Simulation summary

PBE predicts that Nb2CN (C2/m) (biaxially strained by -4.5% in the (001) plane) has a lattice parameter a of 9.520 Å, a unit-cell edge length b of 4.235 Å, a cell length c of 6.552 Å, a crystallographic density D_x of 8.434 g/cc, an avg. NN distance r_NN of 2.119 Å and a shortest N nearest-neighbour distance of 2.118 Å.

PBEsol+D3(BJ) predicts that SnCdSe2 (P4/mmm) (remark: without LO-TO splitting) has a highest phonon wavenumber at q = 0 (without LO–TO splitting) of 145 cm^-1.

PBEsol predicts that 4H-SiC (P63mc) (applied [11-20]–[1-100] shear of +2.4%) has a computed smallest valence-to-conduction band gap at the same k-point of 3.136 eV. Measurements on unstrained SiC (cubic, F-43m) find a smallest direct gap of 6.0 eV (300 K).

LDA predicts that LiCdPtSn intermetallic (F-43m) has a volume per atom of 16.6 Å3/atom.

PBE predicts that the zirconium tantalum silicide ZrTa2Si3 (P-3m1) has a density of states N(E) averaged over approximately E_F ± 0.2 eV of 0.542 states/eV per atom.

Stillinger-Weber (force field) gives Hg2ZnS2Se (Imm2) (remark: without LO-TO splitting) a highest phonon wavenumber at q = 0 (without LO–TO splitting) of 418 cm^-1.

PBE predicts that the lanthanum lutetium aluminum oxide La2LuAlO6 (R-3) has a volume per atom of 12.9 Å3/atom.

PBE gives NiCu2 intermetallic (Fm-3m) a crystallographic density D_x of 7.447 g/cc, an avg. NN distance r_NN of 2.378 Å, a lattice parameter a of 5.493 Å and an average distance from the Cu site to its 4 nearest neighbors of 2.378 Å.

PET-OMat-S (machine-learned potential) predicts that zinc-blende GaP (-1% [110] uniaxial strain) has a strain energy per atom of 0.899 meV per atom and a uniaxial stress (tension positive) of -1.352 GPa.

PET-OMAD-S (machine-learned potential) gives FeB-type TiSi (Pnma) (+2.4% biaxial strain in the (100) plane, other dimensions held) a strain energy per atom of 18.13 meV per atom and a mean biaxial stress (tension positive) of 7.828 GPa.

MACE-MPA-0 (machine-learned potential) gives rock-salt SnS (Fm-3m) a G_H of 21.04 GPa, a modulus of elasticity (Hill average) of 56.29 GPa, an elastic tensor component C11 of 117.5 GPa, an elastic tensor component C12 of 28.09 GPa, an elastic tensor component C44 of 12.01 GPa and a ν (Hill average) of 0.338. Experimentally, SnS (Pnma) has a shear modulus of 23.1 GPa (at room temperature, from the speeds of sound, on a sintered polycrystal), a Young's modulus of 39.6 GPa (ultrasonic pulse echo) and a Poisson's ratio of 0.251 (polycrystal, 97% dense, ultrasonic longitudinal and transverse speeds).

r2SCAN gives 4H-Cu (+1.5% [11-20] uniaxial strain) a lowest optical phonon frequency at Γ (imaginary shown as negative) of 78.58 cm^-1.

PBE predicts that LuFeB3C (Pbam) has a net magnetic moment μ of 0.00 μB/atom.

PET-MAD-S 1.6 (machine-learned potential) predicts that the hafnium zirconium oxide Hf3ZrO8 (P-42m) (-1% [001] uniaxial strain) has a strain energy per atom of 1.029 meV per atom and a uniaxial stress (tension positive) of -3.086 GPa.

AM05 predicts that CdMnSSe (R3m) (remark: not the ground state) has a volume per atom of 19.5 Å3/atom.

PET-OMat-S (machine-learned potential) predicts that the hafnium tungsten titanium oxide HfWTi2O8 (C222) (biaxially strained by +2% in the (001) plane) has a strain energy per atom of 5.553 meV per atom and a mean biaxial stress (tension positive) of 3.392 GPa.

PBE predicts that the tantalum hafnium carbide TaHfC2 (P-6m2) (in the unit cell of TaNbC2) has an avg. NN distance r_NN of 2.143 Å and an average distance from the Hf site to its 5 nearest neighbors of 2.171 Å.

r2SCAN predicts that a sheet of ZrNCl (-1.2% biaxial strain in its plane) has an ionization potential (IP) of 6.65 eV.

PBE gives a sheet of hafnium sulfide HfS2 (uniaxial Δa/a_0 = +4%, with a the shortest lattice vector) an electron affinity (EA) of 5.03 eV.

PET-OMat-S (machine-learned potential) predicts that η2-AlCu (C2/m) (biaxially strained by +0.8% in the (100) plane) has a volume per atom of 14.1 Å3/atom. In experiments on unstrained AlCu (C2/m), the volume is 14.03 Å³/atom (diffraction).

RPBE gives Fe2GeS4 (Fd-3m) (biaxially strained by +1.6% in the (001) plane) a density of states N(E) averaged over approximately E_F ± 0.4 eV of 0.526 states/eV per atom.

PBEsol predicts that the mercury chloride HgCl (I41/amd) (remark: doubtful) has a volume per atom of 24.9 Å3/atom. In experiments on HgCl (I4/mmm), the volume is 27.35 Å³/atom (diffraction).

PET-OMat-S (machine-learned potential) gives the barium titanium tin sulfide BaTi2SnS6 (P4/mmm) (P = 0.5 GPa) a volume per atom of 21.9 Å3/atom.

PBEsol predicts that wurtzite AlSb (P63mc) (-2.25% biaxial strain in the (10-10) plane) has a lowest optical phonon frequency at Γ (imaginary shown as negative) of 36.54 cm^-1.